DFT results

The (11-20) surface of HfZrCN (P3m1) (8.0 Å film) was studied in GGA-PBEsol, where its work function Φ equals 3.56 eV.

Within PBE+D3(BJ), 2H-WSSe (P6_3mc, #186) is found to have a lattice parameter a of 3.215 Å, a cell parameter along the c axis of 12.44 Å, a ρ of 8.796 g/cc, an average nearest-neighbor distance of 2.451 Å and a mean interlayer distance of 6.218 Å.

Within GGA-PBE, Si4Ge3Sn (P1, #1) is found to have a theoretical highest occupied to lowest unoccupied eigenvalue gap of 0.148 eV and a theoretical largest energy gap near the Fermi level of 0.307 eV.

As measured, ScRh (Pm-3m) has a volume of 16.45 Å³/atom (diffraction). Within MACE-MPA-0 (machine-learned potential), CsCl-type ScRh is found to have a V/N of 16.8 Å^3/atom.

As measured, Cs2PtI6 (Fm-3m) has a volume of 40.73 Å³/atom (diffraction). vacancy-ordered double perovskite cesium platinum iodide was studied in r²SCAN, where its V/N equals 43.0 Å^3/atom.

The (0 0 1) surface plane of wolframite nickel tungstate (9.9 Å slab) was studied in revPBE, where its IP equals 6.90 eV.

Within r²SCAN, intermetallic Mg4Ni3 (C2/m, #12) is found to have a lattice parameter a of 9.812 Å, a cell parameter along the b axis of 4.227 Å, a cell parameter along the c axis of 5.898 Å, a ρ of 4.088 g/cc, an average nearest-neighbor distance of 2.456 Å and a lattice parameter β (conventional cell) of 114.8 degrees.

Within PET-MAD-S 1.6+D3(BJ) (machine-learned potential), a sheet of ZrSSe (P3m1) (1 layer) is found to have an energy of cleavage of 0.35 J m⁻².

Within GGA-PBE, the (1 0 0) surface plane of Ga3As2Bi (I-4m2, #119) (6.3 Å slab) is found to have a work function Φ of 4.43 eV.

Within HSE06@PBE, the (1 1 0) surface plane of sinoite (disilicon dinitride oxide) (18.7 Å slab) is found to have an IP of 7.67 eV.

HfTiS2Se2 (Pm, #6) was studied in LDA, where its electronic density of states near the Fermi level (within about 0.4 eV) equals 0.206 states/eV per atom.

Within GGA-PBEsol, GaBSb2 (R3m, #160) is found to have a V/N of 22.9 Å^3/atom.